Computed values

With WC, we obtain for HfSi (No. 216) (remark: doubtful: it includes the strain energy of another functional's geometry) an energy relative to the Pnma structure of 1459 meV/atom.

With DFT-r2SCAN, we obtain for HgScAu (No. 189) a density of states within about 0.4 eV of the Fermi level of 0.642 states/eV per atom, a shear modulus (Hill average) of 29.50 GPa, a Young's modulus (Hill average) of 80.68 GPa, an elastic constant C11 of 164.2 GPa, an elastic constant C12 of 103.3 GPa and an elastic constant C13 of 83.88 GPa.

Calculations on Co2PtPd (No. 47) with EAM (force field) yield a shear modulus (Hill average) of 66.19 GPa, a Young's modulus (Hill average) of 180.6 GPa, a Poisson's ratio (Hill average) of 0.365, a longitudinal speed of sound in a polycrystal of 4.809 km/s, a transverse speed of sound in a polycrystal of 2.220 km/s and an elastic Debye temperature of 317.0 K.

Calculations on B6P3AsSb2 (P3m1) with DFT-PBEsol yield a volume of 14 Å³/atom.

Calculations on Nb3Mo3PbGe (No. 146) ([0001] axis strained uniaxially by +2%) with DFT-HSE06 yield a volume of 17 Å³/atom.

Calculations on Hf6N6TeS2 (No. 162) with DFT (LDA) yield a calculated smallest direct gap of 0.442 eV.

With vdW-DF2, we obtain for FrLi3S2 (P-3m1) an electron effective mass of 0.38 m_e.

With DFT-PBEsol, we obtain for cubic TiS2 (No. 227) (applied [001]–[110] shear of +2.25%) an energy relative to the unstrained cell of 1.173 meV/atom and a shear stress of 0.914 GPa.

With rVV10, we obtain for C6F8O4 (No. 2) (at 4.5 GPa) a calculated band gap of 2.9 eV.

With r²SCAN+rVV10, we obtain for AlBNP (No. 12) (at 10 GPa) a volume of 12 Å³/atom.

With r²SCAN+D3(BJ)-ATM, we obtain for MgLa4Ag2Zn (No. 166) a volume of 28 Å³/atom.

With DFT-HSE06, we obtain for Ru3Ir2Ni2 (No. 166) ((10-10)-plane biaxial strain: +1%) a calculated band gap of 0.0 eV.

Calculations on fergusonite YNbO4 ((010)-plane biaxial strain: -2.25%) with DD-RSH-CAM yield a calculated smallest direct gap of 6.588 eV. As measured, unstrained YNbO4 (monoclinic fergusonite, C2/c) has a band gap of 4.55 eV (powder, UV-vis diffuse reflectance).

Calculations on WCr10 (No. 12) ((010)-plane biaxial strain: +0.5%) with HSEsol yield a density of states within about 0.4 eV of the Fermi level of 0.446 states/eV per atom.

With SevenNet-l3i5 (machine-learned potential), we obtain for Pd2B (No. 58) a volume of 13 Å³/atom. When it is measured, the volume is 12.47 Å³/atom (diffraction).

Calculations on Se3S2 (No. 9) with PET-OMat-S+D3(BJ) (machine-learned potential) yield a volume of 31 Å³/atom.

With MACE-MPA-0 (machine-learned potential), we obtain for Nb15Ga (No. 221) a lowest optical phonon at the zone centre (negative if imaginary) of 97.96 cm⁻¹.

Calculations on a sheet of In3Ga3Se4Te2 with DFT-PBEsol (remark: doubtful) yield an ionization potential of 5.4 eV.

Calculations on TiNi2B4 (No. 71) with MACE-MPA-0 (machine-learned potential) yield a shear modulus (Hill average) of 136.3 GPa, a Young's modulus (Hill average) of 343.6 GPa, a Poisson's ratio (Hill average) of 0.260, a longitudinal speed of sound in a polycrystal of 8.353 km/s, a transverse speed of sound in a polycrystal of 4.754 km/s and an elastic Debye temperature of 780.2 K.

Calculations on Fe3B (No. 121) ((001)-plane biaxial strain: +3%) with BLYP yield a magnetic moment of 1.4 μB/atom.

With SevenNet-0 (machine-learned potential), we obtain for Mn3PtNi4 (No. 139) (remark: doubtful: it relaxed to a cell whose proportions differ from the given one's by over 8%) a shear modulus (Hill average) of 49.13 GPa, a Young's modulus (Hill average) of 133.3 GPa, an elastic constant C11 of 205.3 GPa, an elastic constant C12 of 132.4 GPa, an elastic constant C13 of 129.7 GPa and an elastic constant C33 of 205.7 GPa.

With MACE-MPA-0 (machine-learned potential), we obtain for Ni3Cu3Ga2 (No. 47) a formation energy of -0.2 eV/atom.

With HSE06+D3(BJ), we obtain for C18H14N2O2Te2 (P21/c) a calculated smallest direct gap of 2.337 eV.

With SOGGA11, we obtain for Ga3In4As4Sb3 (No. 160) ((0001)-plane biaxial strain: +2%) an energy relative to the unstrained cell of 6.744 meV/atom and a mean in-plane stress, positive in tension of 1.860 GPa.